| formula | space group | case | measured | functional | remark | result |
|---|---|---|---|---|---|---|
| monoclinic V2TaAsS6 | Cm | - | - | DFT (LDA) | doubtful: it includes the strain energy of another functional's geometry | formation energy from the elements -0.88 eV/atom |
| monoclinic SnGe5Se2Te4 | Cm | - | - | HSE06@PBE | - | calculated electronic band gap 0.73 eV |
| delta3-MoN | - | -1% axial strain in the [0001] direction | - | DFT-PBE | - | average strain perpendicular to the loading direction 0.324 % |
| Te-I | - | +1.5% (0001) biaxial strain | unstrained Te (P3221): highest zone-centre phonon = 142 cm⁻¹ (Raman) | PBE+D3(BJ) | without LO-TO splitting | ω_max(Γ) 127 cm-1 |
| PbMgSeTe | R3m | - | - | vdW-DF | - | calculated direct band gap 1.186 eV |
| trigonal Hf2MoN3 | P-3m1 | with the lattice vectors of Ti2MoN3 | - | DFT-PBEsol | - | electronic density of states near the Fermi level (within about 0.2 eV) 0.361 states/eV per atom |
| TiRe3S4Te4 | R3m | - | - | r²SCAN+SOC | doubtful: it includes the strain energy of another functional's geometry | formation energy from the elements -0.58 eV/atom |
| tetragonal TiAl | P4/nmm | - | - | RPBE | - | electronic density of states near the Fermi level (within about 0.2 eV) 0.984 states/eV per atom |